DFT results

| compound | space group | system | method | remark | result | expt. |
|---|---|---|---|---|---|---|
| AgBiO₂ | P4mm, #99 | - | DFT-r2SCAN | - | directional harmonic mean hole mass ⟨1/mh*⟩⁻¹ 0.613 m_e | - |
| orthorhombic ZnGeN2 | Pna21 | +3% biaxial strain in the (001) plane | DFT-PBEsol | - | average volume per atom 11.9 Å3/atom | unstrained ZnGeN2 (Pna21): volume = 11.40 Å³/atom (diffraction) |
| gamma-TiAl | P4/mmm | - | DFT-PBE | - | calculated density 3.834 g/cc; average nearest-neighbor distance 2.825 Å; a 2.825 Å; cell length c 4.061 Å; ⟨d⟩ from the Al site to its 8 NNs 2.837 Å | TiAl (L1_0, P4/mmm): density = 3.89 g/cm³; TiAl (tetragonal P4/mmm): a = 2.831, c = 4.067 Å (phase in multiphase Ta-doped Ti-Al alloy, XRD Rietveld refinement) |
| Hf5CN4 | R-3m | -2.4% biaxial strain in the (0001) plane | DFT-PBE | - | relative change in the (0001) interplanar spacing 1.918 % | - |
| InSc2N3 | P-3m1 | - | PET-MAD-S 1.6+D3(BJ) (machine-learned potential) | - | GH 135.0 GPa; VRH-averaged elastic modulus E 330.9 GPa; second-order elastic constant C11 407.9 GPa; second-order elastic constant C12 105.9 GPa; second-order elastic constant C13 94.08 GPa; second-order elastic constant C33 406.0 GPa | - |
| ordered Sc₀.₂₅Ga₀.₅Al₀.₂₅N | P4̄2m, #111 | 12 GPa | DFT-PBEsol | - | lowest optical-branch frequency at the BZ center (negative for an imaginary mode) 180.5 cm^-1; relative permittivity εr (electronic contribution, averaged over directions) 5.869 | - |
| Sn₂Si₂CGe₃ | R3m, #160 | - | GFN1-xTB (tight binding) | - | lowest optical-branch frequency at the BZ center (negative for an imaginary mode) -47.82 cm^-1 | - |
| CrCl3 | - | sheet | HSEsol | - | computed E_gap 4.07 eV | - |
| KLiTe | P4/nmm, #129 | (001)-plane biaxial strain: -2% | DFT-PBE | - | relative change in the (001) interplanar spacing 1.853 % | - |
| MgGeO₂ | P4/nmm, #129 | - | WC | doubtful | directional harmonic mean hole mass ⟨1/mh*⟩⁻¹ 1.342 m_e | - |
| RuCo₂Ni | P4/mmm, #123 | - | DFT-PBEsol | not the ground state | calculated density 10.40 g/cc; average nearest-neighbor distance 2.469 Å; a 2.528 Å; cell length c 6.937 Å; ⟨d⟩ from the Ru site to its 12 NNs 2.532 Å | - |
| MoSe₂ | - | 2D form, biaxial in-plane strain ε = -2% | GFN1-xTB (tight binding) | - | lowest optical-branch frequency at the BZ center (negative for an imaginary mode) 143.8 cm^-1 | - |
| AgIn₄ | Ccce, #68 | - | DFT-PBE | - | calculated density 7.194 g/cc; average nearest-neighbor distance 2.906 Å; a 6.450 Å; b-axis length 12.58 Å; cell length c 6.454 Å; ⟨d⟩ from the Ag site to its 8 NNs 2.918 Å | - |
| AlB2-type WB2 | P6/mmm | - | PET-OMat-S (machine-learned potential) | - | second-order elastic constant C44 108.0 GPa; Hill-averaged Poisson ratio 0.313; polycrystalline longitudinal sound velocity 5.716 km s⁻¹; vt (polycrystal) 2.982 km s⁻¹; Debye temperature (elastic) 479.1 K | - |
| In2AlP2As | I-4m2 | - | MACE-MPA-0 (machine-learned potential) | - | average volume per atom 25.3 Å3/atom | - |
| ordered PbSe₀.₅Te₀.₅ | Pm, #6 | (010)-plane biaxial strain: -1.5% | DFT-PBE | - | conduction-band effective mass 0.18 m_e | - |